Simulation summary

compound & symmetry & case & functional & remark & result & expt. \\
\hline
Co2Zn2Ge & P-3m1 & - & DFT-HSE06 & - & volume 13.3 Å³/atom & - \\
SrLaPdIn & F-43m & - & DFT-r2SCAN & - & energy of formation -0.53 eV/atom & - \\
Cd4SiGeO8 & F-43m & - & DFT (LDA) & doubtful: it includes the strain energy of another functional's geometry & energy of formation -1.80 eV/atom & - \\
YGaAl3N5 & Imm2 & - & DFT-PBEsol & - & volume 11.9 Å³/atom & - \\
LaNi2B2 & C2/c & - & OFR2 & - & density of states within about 0.2 eV of the Fermi level 0.500 states/eV per atom & - \\
ScIn2AlN4 & Amm2 & - & DFT-PBEsol & doubtful & hole mass (harmonic mean over directions) 1.178 m_e & - \\
SrSnC & P4/nmm & - & DFT-HSE06 & - & volume 23.3 Å³/atom & - \\
VIr3 & Pm-3m & - & vdW-DF-C09 & - & volume 13.7 Å³/atom & volume 13.83 Å³/atom (diffraction) \\
NbAl2 & Cmmm & - & DFT-PBEsol & - & volume 15.9 Å³/atom & - \\
zinc silicate & I-42m & under 3 GPa & HSE06+BSE & - & refractive index at 589 nm with excitons 1.809 & Zn2SiO4 (willemite, R-3) at ambient pressure: refractive index 1.691 (at 589 nm) \\
BaPbSnO4 & Cmcm & - & DFT-r2SCAN & without LO-TO splitting & top optical phonon 743 cm-1 & - \\
As4Se3 & R-3m & - & rVV10 & - & lowest optical phonon at the zone centre (negative if imaginary) 26.22 cm⁻¹ & - \\
zirconium disulfide & R-3m & +1.5% (0001) biaxial strain & MACE-MPA-0+D3(BJ) (machine-learned potential) & - & volume 23.2 Å³/atom & - \\
Ca2SnGeCl8 & P-1 & - & DFT (LDA) & doubtful: it includes the strain energy of another functional's geometry & energy of formation -1.81 eV/atom & - \\
3R-MoS2 & R3m & -2.4% biaxial strain in the (0001) plane & HSE06+D3(BJ) & - & computed band gap 1.59 eV & - \\
Y2Sc2AlN5 & R3m & -1% uniaxial strain along [1-100] & DFT-PBEsol & - & lowest optical phonon at the zone centre (negative if imaginary) 103.2 cm⁻¹ & - \\
Al4GaN5 & Immm & - & DFT-PBEsol & - & static permittivity 22.4 & - \\
Ba2La2O2Se2S & C2/m & - & DFT-PBEsol & - & mean electron mass 0.65 m_e & - \\
MoSSe & Cm & +2.25% (100) biaxial strain & r2SCAN+D3(BJ) & - & energy relative to the unstrained cell 14.76 meV/atom; mean in-plane stress, positive in tension 5.313 GPa & - \\
Rb2BeCdAs2 & P-4m2 & - & r2SCANh & - & computed band gap 1.27 eV & - \\
MgPO3 & R-3 & - & SevenNet-0 (machine-learned potential) & - & lowest optical phonon at the zone centre (negative if imaginary) -359.1 cm⁻¹ & - \\
anhydrite (calcium sulfate) & - & ε_[100] = -1.6%, uniaxial & DFT-r2SCAN & - & lowest optical phonon at the zone centre (negative if imaginary) 62.57 cm⁻¹; mean lattice thermal conductivity at 300 K 5.991 W/(m K); mean lattice thermal conductivity at 300 K with a single isotope of each element 6.036 W/(m K) & CaSO4 (anhydrite, Cmcm): thermal conductivity 5.61 W/(m K) (polycrystal, 293 K, natural aggregate, density 2.91 g/cm3, mean of 3) \\
KRb3Pt2H4 & P-4m2 & ε_[100] = -2.4%, uniaxial & DFT-r2SCAN & - & static permittivity 6.4 & - \\
CaCuIn2 & Cmcm & under 2 GPa & PET-OMat-S (machine-learned potential) & - & lowest optical phonon at the zone centre (negative if imaginary) 68.59 cm⁻¹ & - \\